ordered Ta₀.₅Nb₀.₅V₂ in No. 216 | rev-vdW-DF2 | cell volume per atom 15 A^3/atom
K₂TeO₄ in No. 139 | MACE-MPA-0 (machine-learned potential) | cell volume per atom 16 A^3/atom; vs expt.: K2TeO4 (Pnma): volume = 18.52 Å³/atom (diffraction)
PtIr₃ in No. 65 | LDA | cell volume per atom 14 A^3/atom
ZnGa₂S₂Te₂ in No. 1 | PET-MAD-S 1.6+D3(BJ) (machine-learned potential) | cell volume per atom 25 A^3/atom